DFT results

Within SCAN, tetragonal BaNaAs (P4/nmm) is found to have a computed band gap of 0.75 eV.

Within hybrid DFT (HSE06), triclinic SnAlNaTe<sub>3</sub>Se (P1) is found to have a computed band gap of 2.08 eV.

Within HSE06+D3, HfW2O8 (P-3m1) (-0.8% biaxial strain in the (0001) plane) is found to have a computed band gap of 5.24 eV.

Within DFT (r2SCAN), YNiHgSn2 (I-4m2) is found to have a computed band gap of 0.00 eV.

Within HISS, tetragonal AlAgSiSe<sub>4</sub> (I-4) (-1% uniaxial strain along [001]) is found to have a computed band gap of 3.34 eV.

tetragonal Ca<sub>3</sub>BN<sub>3</sub> (P4/mmm) was studied in rev-vdW-DF2, where its computed band gap equals 0.47 eV.

rhombohedral YCsO<sub>2</sub> (R-3m) was studied in DFT (r2SCAN), where its computed band gap equals 3.05 eV.

trigonal TiMgTeO<sub>6</sub> (P312) was studied in hybrid DFT (HSE06), where its computed band gap equals 4.23 eV.

triclinic RuLaBa<sub>2</sub>O<sub>6</sub> (P-1) (at 8 GPa) was studied in hybrid DFT (HSE06) (remark: not the ground state), where its computed band gap equals 2.15 eV.

In the lab, unstrained Li3N (P6/mmm) shows a band gap of 2.2 eV (300 K). Within r²SCAN0, Li3N (Pm-3m) (+3% uniaxial strain along [001]) is found to have a computed band gap of 2.55 eV.

orthorhombic Mn<sub>2</sub>B<sub>2</sub>Si (Cmmm) (-2.4% biaxial strain in the (001) plane) was studied in PBEsol+DMFT, where its computed band gap equals 0.00 eV.

CuSn2GaO4 (C2/m) (+2% uniaxial strain along [001]) was studied in hybrid DFT (HSE06), where its computed band gap equals 2.04 eV.

monoclinic ordered BaCaSi<sub>0.5</sub>Ge<sub>0.5</sub>S<sub>4</sub> (Pm) was studied in evGW0@r²SCAN, where its computed band gap equals 4.53 eV.

rhombohedral ZrYSb<sub>2</sub> (R-3m) was studied in TM, where its computed band gap equals 0.00 eV.

Within hybrid DFT (HSE06), monoclinic ordered In<sub>0.5</sub>Al<sub>0.5</sub>P<sub>0.375</sub>As<sub>0.625</sub> (Cm) is found to have a computed band gap of 1.68 eV.

CaHg3F8 (Pm-3m) was studied in TPSSh, where its computed band gap equals 2.98 eV.

Within r²SCANh, monoclinic BiYNa<sub>2</sub>O<sub>4</sub> (P2/m) is found to have a computed band gap of 3.18 eV.

rhombohedral SnZr<sub>2</sub>N (R3m) (on the lattice of Ti2SnN) was studied in OFR2, where its computed band gap equals 0.00 eV.

Experiment gives unstrained GaAs0.4P0.6 (alloy, F-43m) a band gap of 2.1 eV (300 K). Within hybrid DFT (HSE06), Ga5P3As2 (Imm2) (on the lattice of Al5P3As2) is found to have a computed band gap of 2.08 eV.

trigonal Ni<sub>2</sub>Co<sub>3</sub>Ru (P3m1) was studied in hybrid DFT (HSE06), where its computed band gap equals 0.00 eV.

Within hybrid DFT (HSE06), K2LiYI6 (R3) is found to have a computed band gap of 4.37 eV.

Hg2Cd4S3Se3 (P3m1) (on the lattice of Hg2Zn4S3Se3) was studied in sX-LDA, where its computed band gap equals 1.00 eV.

Within HSE03, Ni5SiAs (P4/mmm) (+1% uniaxial strain along [001], other dimensions held) is found to have a computed band gap of 0.00 eV.

WVGe2Si2 (Amm2) was studied in DFT (PBEsol), where its computed band gap equals 0.00 eV.

orthorhombic InPt<sub>2</sub>CdBa (F222) was studied in hybrid DFT (HSE06), where its computed band gap equals 0.00 eV.

Within hybrid DFT (HSE06), Zr2RhAu (P4/mmm) is found to have a computed band gap of 0.00 eV.

Within mBJ, trigonal SnPb<sub>2</sub>S<sub>3</sub> (P-3m1) is found to have a computed band gap of 0.56 eV.

Within hybrid DFT (HSE06), orthorhombic Al<sub>3</sub>BP<sub>3</sub>As (Pmm2) (+1.5% biaxial strain in the (001) plane, other dimensions held) is found to have a computed band gap of 1.57 eV.

When CsMgI3 (P63/mmc) is measured, the band gap is 4.8 eV (CsNiCl3 type, approximate value). Within optB88-vdW, hexagonal cesium magnesium iodide (P6<sub>3</sub>/mmc) is found to have a computed band gap of 3.15 eV.

Within hybrid DFT (HSE06), orthorhombic SrBa<sub>3</sub>SbBr<sub>5</sub> (Imm2) is found to have a computed band gap of 2.11 eV.

trigonal Zn<sub>2</sub>MgPd<sub>9</sub> (P-3m1) was studied in hybrid DFT (HSE06), where its computed band gap equals 0.00 eV.

Li2ClBr (P-4m2) (at 0.5 GPa) was studied in DD-r²SCANH, where its computed band gap equals 8.47 eV.